We ran r²SCAN on Rb$_2$KAsF$_6$ in Fm-3m, cubic (applied [001]–[110] shear of +1.5%) and found that its mean distance to the closest neighbouring atom is 2.317 Å, its minimum first-shell coordination distance d$_{min}$ of F is 2.047 Å and its longest center-to-vertex distance in the F coordination polyhedron is 2.047 Å. When palladium monoselenide in P4$_2$/m, tetragonal (-2.4% axial strain in the [110] direction) is calculated with CHGNet 0.3.0 (machine-learned potential), the average volume per atom is 20.6 Å^3/atom. In experiments on unstrained PdSe (P42/mbc), the volume is 19.50 Å³/atom (153 K, diffraction). When Ti$_2$CN in P4/mmm, tetragonal is calculated with LAK, the DOS within ~0.2 eV of E$_F$ is 0.297 states/eV per atom and the average band velocity magnitude at E$_F$ is 6.417 10⁵ m/s. We ran MS2 on LiFe$_6$SnGe$_3$ in R3m, rhombohedral (remark: doubtful: it includes the strain energy of another functional's geometry) and found that its ΔH$_f$ is -0.12 eV atom⁻¹. We ran PBE on GaAl$_2$Sb$_3$ in Cmcm, orthorhombic and found that its DOS within ~0.4 eV of E$_F$ is 0.562 states/eV per atom. We ran MACE-MPA-0 (machine-learned potential) on Li2TaAsO6 in P4/m and found that its bulk modulus B is 152 GPa. We ran MEAM (force field) on Fe3Co2Ni in P2/m and found that its minimum optical phonon frequency ω$_{min}$ at the Γ point (imaginary modes negative) is 65.68 cm^-1. We ran PBE on MgFeO$_2$ in R-3m, rhombohedral and found that its lattice parameter a is 2.988 Å, its lattice constant c is 15.18 Å, its calculated density is 4.758 g/cm^3, its mean distance to the closest neighbouring atom is 2.119 Å, its minimum first-shell coordination distance d$_{min}$ of Mg is 2.099 Å and its longest center-to-vertex distance in the Mg coordination polyhedron is 2.099 Å.